First-principles data

| Formula | Symmetry | Case | Functional | Remark | Result | expt. |
|---|---|---|---|---|---|---|
| BaScPdCd | R3m | - | GAM | doubtful: it relaxed to a cell whose proportions differ from the given one's by over 8% | heat of formation -0.06 eV atom⁻¹ | - |
| Al3Ga2NPAs3 | Cm | - | GFN1-xTB (tight binding) | - | v_L (polycrystal) 5.202 km s⁻¹; transverse sound velocity v_t of the polycrystalline aggregate 2.841 km s⁻¹; Debye temperature from elastic wave velocities 347.9 K | - |
| Hf3ZrN2 | Amm2 | - | r²SCAN | without LO-TO splitting | ω_max(Γ) 557 cm⁻¹ | - |
| LaNiBi2 | P4/nmm | - | HSE | - | heat of formation -0.69 eV atom⁻¹ | - |
| Ta5W | C2/m | - | HSE | - | volume 17.7 Å³/atom | - |
| CaMn2As2 | P-3m1 | - | HISS | not the ground state | lowest q = 0 optical phonon frequency ν_opt (minus sign if imaginary) 96.61 cm⁻¹ | - |
| ZrTaSeTe3 | P3m1 | (0001) plane strained biaxially by +1% | rVV10 | - | density of electronic states g(E) within roughly 0.2 eV on either side of the Fermi level 0.545 states/eV per atom; elastic strain energy 1.770 meV per atom; mean in-plane normal stress in the tension-positive convention 0.968 GPa | - |
| TiCu5 | Cmmm | - | EAM (force field) | doubtful: it relaxed to a cell whose proportions differ from the given one's by over 8%; without LO-TO splitting | ω_max(Γ) 280 cm⁻¹ | - |
| Ti2As3S | P4mm | - | revTPSS | doubtful | density of electronic states g(E) within roughly 0.2 eV on either side of the Fermi level 0.326 states/eV per atom | - |
| CsAgCaTe2 | I-4m2 | - | BLYP | doubtful: it includes the strain energy of another functional's geometry | heat of formation -1.12 eV atom⁻¹ | - |
| MgAg2SnS4 | I-4 | - | PET-OMat-S (machine-learned potential) | - | modulus of rigidity (Hill average) 14.60 GPa; aggregate Young's modulus Y (VRH) 39.98 GPa; second-order elastic constant C11 62.63 GPa; second-order elastic constant C12 46.30 GPa; second-order elastic constant C13 44.67 GPa; second-order elastic constant C33 61.96 GPa | - |
| ordered Sn0.2Si0.8C | Imm2 | - | HISS | - | hole effective mass (harmonic mean over directions) 0.535 m_0 | - |
| MnBeZn2O4 | I-42m | - | r2SCAN+rVV10 | - | heat of formation -2.03 eV atom⁻¹ | - |
| Li2Nb2Se3O | P3m1 | - | r²SCAN | - | electron band mass 0.63 m_0 | - |
| CsRb5C2O6F2 | Pm | - | r2SCAN+D3(BJ)-ATM | doubtful: it includes the strain energy of another functional's geometry | heat of formation -2.15 eV atom⁻¹ | - |
| hafnium diselenide (HfSe2) | Pbca | - | HSE | - | calculated direct band gap 1.610 eV | HfSe2 (1T, P-3m1): smallest direct gap = 2.02 eV (reflectivity) |
| AgNiIn2Bi2 | F222 | - | HSE | - | density of electronic states g(E) within roughly 0.2 eV on either side of the Fermi level 0.417 states/eV per atom | - |
| Os3As2 | P-3m1 | - | HSE | - | heat of formation 0.39 eV atom⁻¹ | - |
| Zn2GeO4 | I-42m | on the lattice of Zn2SiO4 | rigid-ion Morse (force field) | - | lowest q = 0 optical phonon frequency ν_opt (minus sign if imaginary) 191.4 cm⁻¹ | - |
| Nb3C2 | C2/m | - | GGA-PBEsol | - | volume 12.9 Å³/atom | - |
| Pb3Sn3SeS5 | Cm | (100) plane strained biaxially by +1.5% | HSE | - | calculated band gap 0.97 eV | - |
| Li2SiO3 | Cc | - | GGA-PBEsol | - | Debye temperature from elastic wave velocities 654.9 K | - |
| SrRuIrAs2 | I-4m2 | at the lattice parameters of BaRuIrAs2 | OFR2 | - | density of electronic states g(E) within roughly 0.2 eV on either side of the Fermi level 0.393 states/eV per atom | - |
| CsRbAg2S2 | P4mm | - | GGA-PBEsol | without LO-TO splitting | ω_max(Γ) 220 cm⁻¹ | - |
| Sc2HfAg | P4/mmm | - | r²SCAN | - | e-ph resistivity at 300 K (I ∥ ab) 34.37 μΩ·cm; c-axis ρ_e-ph at 300 K 62.73 μΩ·cm; e-ph coupling constant 0.537; electron mean free path λ (300 K) 3.673 nm | - |
| Ge3Si11 | R3m | uniaxial [1-100] strain of +1.6% | HSE | - | length of lattice vector a 3.923 angstrom; c 66.35 angstrom; density 2.998 g/cm^3; nearest-neighbor distance averaged over all atoms 2.366 angstrom; minimum first-shell distance around Ge 2.391 angstrom; largest Ge–ligand distance in the first coordination shell 2.408 angstrom | - |
| V2Al3 | C2/m | [001] axis strained by +2%, remaining dimensions unchanged | PET-OMAD-S (machine-learned potential) | without LO-TO splitting | ω_max(Γ) 346 cm⁻¹ | - |
| PSeBr | R3m | - | SOGGA | doubtful: it includes the strain energy of another functional's geometry | heat of formation -0.19 eV atom⁻¹ | - |
| Nb3TaMo4 | P4/mmm | - | HSE | - | density of electronic states g(E) within roughly 0.2 eV on either side of the Fermi level 0.532 states/eV per atom | - |
| CsTlO2 | R-3m | - | r2SCAN+D3(BJ)-ATM | - | heat of formation -1.10 eV atom⁻¹ | - |
| Si3C | P-3m1 | uniaxial [11-20] strain of +2% | r²SCAN | - | average strain perpendicular to the loading direction -0.385 % | - |
| Cu8PdPt | P4/m | on the lattice of Ir8PdPt | MACE-MPA-0 (machine-learned potential) | without LO-TO splitting | ω_max(Γ) 156 cm⁻¹ | - |